Calculated properties

CoB (No. 62)
functional: rev-vdW-DF2
a-axis lattice constant: 5.144 Å
b-axis length: 3.059 Å
cell length c: 3.901 Å
measured: a = 5.243, b = 3.037, c = 3.948 Å (diffraction, on the paper's own axes)

BaMn2Sb2 (I4/mmm)
functional: revPBE+D3
remark: D3 may have made this false
a-axis lattice constant: 4.307 Å
cell length c: 14.008 Å
measured: a = 4.418, c = 14.4 Å (powder, Guinier X-ray diffraction)

rock-salt KI
functional: AM05
a-axis lattice constant: 7.148 Å
measured: a = 7.066 Å (fcc, 298 K)

rock-salt ScN (Fm-3m)
functional: optB88-vdW
a-axis lattice constant: 4.500 Å
measured: a = 4.509 Å (diffraction)

NbFeSb (F-43m)
functional: HSE
a-axis lattice constant: 5.880 Å
measured: a = 5.956 Å (300 K, powder XRD)

Ta$_3$N$_5$ (No. 63)
functional: revTPSS
a-axis lattice constant: 3.905 Å
b-axis length: 10.239 Å
cell length c: 10.269 Å
measured: a = 3.893, b = 10.264, c = 10.264 Å (diffraction, on the paper's own axes)

rock-salt RbI (No. 225)
functional: vdW-DF2
a-axis lattice constant: 7.475 Å
measured: a = 7.33 Å (rock salt, 298 K)

V$_2$GeC (No. 194)
functional: revPBE+D3
a-axis lattice constant: 2.943 Å
cell length c: 12.026 Å
measured: a = 3, c = 12.25 Å (MAX phase)

C14 Laves phase NbFe$_2$ (No. 194)
functional: GGA-PBE
a-axis lattice constant: 4.787 Å
cell length c: 7.895 Å
measured: a = 4.835, c = 7.88 Å (C14)

orthorhombic Ru$_2$Si$_3$
functional: GGA-PBEsol
a-axis lattice constant: 11.026 Å
b-axis length: 8.940 Å
cell length c: 5.519 Å
measured: a = 10.991, b = 8.905, c = 5.495 Å (diffraction, on the paper's own axes)

B2 ScAg
functional: revPBE
a-axis lattice constant: 3.467 Å
measured: a = 3.412 Å (CsCl type, 298 K)

Au$_2$HfAl (No. 225)
functional: revTPSS
a-axis lattice constant: 6.539 Å
measured: a = 6.55 Å (Cu2AlMn type, from two-phase alloy of this nominal composition, X-ray powder diffraction)

Pt (Fm-3m)
functional: BEEF-vdW
a-axis lattice constant: 3.998 Å
measured: a = 3.92 Å (fcc)

PtHg$_2$ (No. 123)
functional: HSE06+D3
a-axis lattice constant: 4.661 Å
cell length c: 2.938 Å
measured: a = 4.687, c = 2.913 Å (diffraction)

monoclinic KClO$_3$
functional: HSEsol
a-axis lattice constant: 4.610 Å
b-axis length: 5.576 Å
cell length c: 7.009 Å
crystallographic angle β: 108.86 degrees
measured: a = 4.657, b = 5.591, c = 7.099 Å (single crystal, single-crystal X-ray diffraction, on the paper's own axes)

Na5Al3F14 (P4/mnc)
functional: r2SCAN+D3
a-axis lattice constant: 6.915 Å
cell length c: 10.314 Å
measured: a = 7, c = 10.39 Å (chiolite, powder, 298 K, X-ray diffraction)